At the r²SCAN level, Mn substituting for Ir ($\mathrm{Mn_{Ir}}$) in V$_6$IrNi (Pm$\bar{3}$) (substitution level 1/4) shows a substitutional energy of 1.8 eV.

At the HSE level, Zn substituting for Cu ($\mathrm{Zn_{Cu}}$) in a sheet of CuC$_4$N$_2$H$_4$Cl$_2$ (substitution level 1/4) shows an E$_{vac}$ − E$_{CBM}$ of 3.8 eV.

According to r²SCAN+rVV10, the InMnVF$_6$(11$\bar{2}$0) surface (P312) (5.5 Å slab) has a valence band maximum below the vacuum level of 5.2 eV.

According to HSE, Zr$_6$AlTe$_2$ (P31m) has a density of states N(E) averaged over approximately E$_F$ ± 0.4 eV of 0.602 states/eV per atom.

At the GGA-PBEsol level, CaSnCd$_2$O$_4$ (Pmm2) shows an average electron effective mass of 0.53 m₀.

According to vdW-DF3-opt1, the (001) surface of TlZnCl3 (C2/m) (4.9 Å film) has a valence band maximum below the vacuum level of 7.3 eV.

According to PBEsol+DMFT, the Ir$_2$Ni(001) surface (I4/mmm) (5.4 Å slab) has a largest persistent d-electron local moment in the paramagnet of 0.143 Bohr magnetons, a max. d-shell μ$_{inst}$ of 1.082 Bohr magnetons and a m*/m$_{band}$ of 1.103.

Experiment gives bulk ScGe2 (Cmcm) a band gap of 0 eV (a metal, no gap). According to HISS, a (001)-oriented surface of scandium digermanide (ScGe$_2$) (Cmcm) (7.6 Å slab) has a computed E$_{gap}$ of 0.0 eV.

At the HSE level, Ga$_2$Al$_5$P$_7$ (R3m) shows a computed largest energy gap near the Fermi level of 2.193 eV and a computed energy separation between the highest filled and lowest empty states of 2.193 eV.

According to HSE, Al substituting for In in Hf2Pd3In (P-3m1) (1 in 6) has a density of states N(E) averaged over approximately E$_F$ ± 0.4 eV of 0.455 states/eV per atom.

At the HSE level, MnAsSe4 (C2/m) (remark: doubtful: it includes the strain energy of another functional's geometry) shows an E$_{form}$ of -0.2 eV/atom.

According to GGA-PBEsol, Zn$_3$HgSe$_2$Te$_2$ (Amm2) has an E$_{form}$ of -0.4 eV/atom.

At the WC level, the (110) surface of Au4Sn2Bi3 (C2/m) (7.9 Å film) (remark: doubtful: it includes the strain energy of another functional's geometry) shows an E$_{surf}$ of 0.5 J m⁻².

According to r²SCAN, Mn substituting for Cd in chalcopyrite CdGeAs2 (I-42d) (1 in 8) has a lattice parameter a of 5.972 Å, a c-axis lattice parameter of 11.26 Å, an avg. dopant–NN distance (4 neighbors) of 2.557 Å and a volumetric strain based on volume per atom of -0.826 %.

According to PET-MAD-S 1.6 (machine-learned potential), Cs$_2$CaI$_2$Cl$_2$ (I4/mmm) has a VRH shear modulus G of 6.02 GPa, a Young's modulus E in the Hill approximation of 15.66 GPa, an elastic stiffness coefficient c$_{11}$ of 27.81 GPa, an elastic stiffness coefficient c$_{12}$ of 0.83 GPa, an elastic stiffness coefficient c$_{13}$ of 7.72 GPa and an elastic stiffness coefficient c$_{33}$ of 31.42 GPa.

According to r²SCAN+SOC, Ga substituting for Al ($\mathrm{Ga_{Al}}$) in Pt$_5$AlSi (P4/mmm) (substitution level 1/4) has a density of states N(E) averaged over approximately E$_F$ ± 0.4 eV of 0.434 states/eV per atom.